First-principles data

Formula & Space group & Case & Theory & Remark & Result & measured \\
\hline
body-centered cubic V & - & - & r²SCAN & - & lattice constant a 2.983 Å; density 6.371 g/cm³; mean distance to the nearest neighbour 2.584 Å; shortest distance from V to its first shell of neighbours 2.584 Å; longest distance from V to its first shell of neighbours 2.584 Å & a = 3.024 Å (298 K, X-ray diffraction), density 6 g/cm³ (bc cubic, 293 K) \\
tetragonal intermetallic SrCa$_3$Mg$_4$ & P4/mmm & - & GGA-PBEsol & - & lattice constant a 5.621 Å; lattice constant c 7.972 Å; density 2.011 g/cm³; mean distance to the nearest neighbour 3.422 Å & - \\
cubic perovskite PbSnO3 & Pm-3m & - & r²SCAN+rVV10 & - & theoretical smallest direct gap 3.417 eV & PbSnO3 (Fd-3m): band gap 2.8 eV (powder, UV-vis diffuse reflectance) \\
Na2BaSrB2O6 & Cm & -1% biaxial strain in the (100) plane & HSE & - & lattice constant a 9.447 Å; lattice constant b 5.432 Å; lattice constant c 6.099 Å; density 4.195 g/cm³; mean distance to the nearest neighbour 1.747 Å; shortest distance from Ba to its first shell of neighbours 2.707 Å & - \\
monoclinic In$_6$N$_2$P$_3$As & Cm & - & PET-OMat-S (machine-learned potential) & - & volume 23.0 Å³ per atom & - \\
tetragonal lithium aluminum telluride LiAlTe$_2$ & I$\bar{4}$2d & - & rSCAN & - & hole mass (harmonic mean over directions) 0.461 m_e & - \\
zircon (ZrSiO$_4$) & - & ε$_{biax}$ = +2% in the (110) plane & GGA-PBEsol & - & energy relative to the unstrained cell 8.363 meV/atom; mean in-plane stress, positive in tension 6.110 GPa & - \\
Ba3CaCo2O8 & P-3m1 & - & GGA-PBEsol & not the ground state & net moment 0.71 μB per atom & - \\
GeClI & Pnma & - & r²SCAN+rVV10 & doubtful & hole mass (harmonic mean over directions) 0.867 m_e & - \\
gallium telluride Ga$_2$Te$_3$ & - & two-dimensional crystal & r²SCAN & - & mean distance to the nearest neighbour 2.617 Å; height between the outermost atoms 4.595 Å; lattice constant a 4.023 Å; lattice constant b 11.05 Å; mean distance from the Ga site to its first shell of neighbours 2.857 Å & - \\
orthorhombic magnesium cadmium oxide MgCd$_3$O$_4$ & Cmmm & Immm-type ordering & RPA@r²SCAN & - & energy of formation -1.66 eV per atom & - \\
monoclinic C$_7$H$_4$Cl$_2$Se & P2$_1$/m & - & r²SCAN+D3(BJ)-ATM & - & energy of formation 0.06 eV per atom & - \\
tetragonal intermetallic Ti$_5$Co$_4$Pt & P4/mmm & - & r²SCAN & - & density of states within about 0.2 eV of the Fermi level 0.704 states/eV per atom; spin polarisation near the Fermi level 53.61 %; largest spin moment on one atom 1.197 μB & - \\
monoclinic intermetallic CrCo$_2$ & Cm & under 12 GPa & GGA-PBEsol & - & density of states within about 0.2 eV of the Fermi level 1.254 states/eV per atom; spin polarisation near the Fermi level 3.62 %; largest spin moment on one atom 0.338 μB & - \\
trigonal intermetallic PdAuAg$_2$ & P$\bar{3}$m1 & - & HSE & - & theoretical band gap 0.00 eV & - \\
hexagonal yttrium cobalt aluminum silicide Y$_3$CoAl$_3$Si$_2$ & P$\bar{6}$2m & applied [0001]–[1$\bar{1}$00] shear of +4.5% & PBEsol+DMFT & - & largest lasting moment of a d shell in the paramagnet 0.099 μB; largest instantaneous moment of a d shell 1.409 μB; mass enhancement of the quasiparticles 1.098 & - \\
monoclinic SrGe$_2$I$_6$ & C2/m & (001) in-plane biaxial strain of +2%, no out-of-plane cell relaxation & mBEEF & doubtful & hole mass (harmonic mean over directions) 1.046 m_e & - \\
A15 V$_3$Au & Pm$\bar{3}$n & - & r²SCAN & - & volume 14.2 Å³ per atom & V3Au (Pm-3m): volume 15.57 Å³/atom (diffraction) \\
tetragonal Mg$_2$GeO$_4$ & I$\bar{4}$2d & (001) in-plane biaxial strain of +3%, no out-of-plane cell relaxation & GGA-PBEsol & - & energy relative to the unstrained cell 12.46 meV/atom; mean in-plane stress, positive in tension 5.629 GPa & - \\
monoclinic barium calcium tantalum oxide Ba$_2$CaTaO$_6$ & C2/m & ε$_{biax}$ = +1% in the (001) plane & r²SCAN & - & volume 15.6 Å³ per atom & - \\
tetragonal intermetallic Ag$_4$Mg$_5$Tl & P4/mmm & ε$_{biax}$ = +1.5% in the (001) plane & r²SCAN & - & reflectance at 589 nm 81.82 %; refractive index at 589 nm 1.115; extinction coefficient at 589 nm 4.478; refractive index at 193 nm 0.537; extinction coefficient at 193 nm 1.373 & - \\
CuAu-ordered CuInS$_2$ & - & - & HSE & - & energy of formation -0.62 eV per atom & CuInS2 (I-42d): formation enthalpy -0.5744 eV/atom \\
spinel CoNi$_2$O$_4$ & Fd$\bar{3}$m & - & r²SCAN & - & density of states within about 0.4 eV of the Fermi level 0.582 states/eV per atom; spin polarisation near the Fermi level 77.60 %; largest spin moment on one atom 2.394 μB & - \\
monoclinic Ti$_6$C$_5$S & C2/m & - & r²SCAN & - & mean distance from the S site to its 6 nearest neighbours 2.370 Å & - \\